Computed values

When Cd3Sb2P4 (P-43m, cubic) is calculated with PBE, the formation enthalpy is 0.2 eV atom⁻¹.
We ran PBEsol on a B1 barium telluride(110) slab (t_film = 14.7 Å) and found that its EA is 2.7 eV. Experiment gives BaTe (cubic, Fm-3m) an electron affinity of 1.43 eV (298 K).
When an α-sodium cobalt oxide(11-20) slab (t_film = 7.2 Å) is calculated with PBEsol, the E_vac − E_F is 3.3 eV.
We ran PBEsol on HfMn3Fe3Si6 (P2) (remark: not the ground state) and found that its density ρ is 7.146 g cm⁻³, its average nearest-neighbor distance ⟨d_NN⟩ is 2.403 Å, its lattice constant a is 4.832 Å, its cell length b is 7.733 Å, its unit-cell parameter c is 4.853 Å and its β angle of the conventional unit cell is 119.5 deg.
When orthorhombic tridymite (SiO2) (C2221) is calculated with Vashishta (force field), the average volume per atom is 14 Å3/atom. As measured, it has a volume of 15.08 Å³/atom (diffraction).
When a neutral H interstitial in Al2CTe (R3m) (28-atom cell, from the pure elements) is calculated with PBEsol, the defect formation energy is -0.2 eV.
We ran r2SCAN on a (110) slab of NaBi (approximately 12 Å thick, {100} in cubic notation, with silver replacing the outermost sodium) (remark: doubtful) and found that its mean density of states in a window of roughly ±0.2 eV centred on E_F is 0.526 states/eV per atom.
We ran r2SCAN on N substituting for C in SiC (I4/mmm) (under +2% of biaxial strain in the (001) plane, 1 in 16) (remark: doubtful: it includes the strain energy of another functional's geometry) and found that its substitutional energy is -1.8 eV.
We ran LDA on silver and found that its average volume per atom is 16 Å3/atom. As measured, it has a volume of 16.87 Å³/atom (diffraction).
We ran r2SCAN+D3(BJ) on ZrSn2S6 (C2/m, monoclinic) and found that its average volume per atom is 23 Å3/atom.
We ran WC on a dicalcium nitride(11-20) slab (R-3m, rhombohedral) (t_film = 10.7 Å) (remark: doubtful: it includes the strain energy of another functional's geometry) and found that its surface formation energy is 0.9 J/m².
When CoNi (P4/mmm, tetragonal) is calculated with LDA (VWN), the mean density of states in a window of roughly ±0.2 eV centred on E_F is 1.204 states/eV per atom, the spin polarization around the Fermi energy is -71.05 % and the maximum local spin moment is 1.646 μB. Experimentally, CoNi (alloy, Fm-3m) has an ordered moment of 1.8 μB (for Co, neutron diffuse scattering).
We ran MEAM (force field) on a NiAl4(110) slab (I4/m, tetragonal) (t_film = 8.6 Å) and found that its surface formation energy is 1.3 J/m².
When a calcium oxide(001) slab (t_film = 14.2 Å) is calculated with HSE06@PBE, the ionization energy is 5.3 eV.
When YVAl6 (I4mm) is calculated with PET-OMat-S (machine-learned potential), the polycrystalline shear modulus in the Voigt-Reuss-Hill approximation is 59.14 GPa, the Young's modulus (Voigt–Reuss–Hill average) is 145.0 GPa, the elastic stiffness constant C11 is 147.4 GPa, the elastic stiffness constant C12 is 66.81 GPa, the elastic stiffness constant C13 is 50.94 GPa and the elastic stiffness constant C33 is 162.3 GPa.
We ran rev-vdW-DF2 on FeCoTe2 (P-4m2, tetragonal) and found that its lowest zone-center optical phonon frequency (negative if imaginary) is 90.48 1/cm.
When Ca3PI3 (I4132, cubic) is calculated with LAK, the theoretical largest E_g near the Fermi energy is 2.621 eV and the theoretical energy gap between occupied and unoccupied states is 2.621 eV.
We ran r2SCAN on Pb2SSe (P4/nmm, tetragonal) and found that its theoretical largest E_g near the Fermi energy is 0.625 eV and its theoretical energy gap between occupied and unoccupied states is 0.625 eV. As measured, PbS0.5Se0.5 (alloy, Fm-3m) has a band gap of 0.33 eV (300 K).
When the neutral zinc self-interstitial (Zn_i) in MgZn5O6 (Cm, monoclinic) (periodic cell with 24 atoms) is calculated with PBE, the largest displacement of a host atom is 0.563 Å.
When CdNiSe2 (R3m, rhombohedral) is calculated with PET-OMat-S (machine-learned potential), the formation enthalpy is -0.3 eV atom⁻¹.
When the neutral cobalt self-interstitial (Co_i) in CoNiSi4 (R-3m, rhombohedral) (24-atom cell, chemical potentials of the pure elements) is calculated with SCAN (remark: doubtful: it includes the strain energy of another functional's geometry), the defect formation energy is 0.1 eV.
When the (010) surface of LaNiC2 (Amm2) (4.6 Å film) is calculated with PBE, the mean density of states in a window of roughly ±0.2 eV centred on E_F is 0.740 states/eV per atom.
When Mo substituting for Hf in Hf2Zr2C3N (R-3m) (1 in 8) is calculated with PBEsol, the substitutional energy is 2.9 eV.
We ran PBEsol on a NiFe(11-20) slab (R-3m, rhombohedral) (t_film = 6.2 Å) and found that its net magnetization is 1.7 μ_B/atom.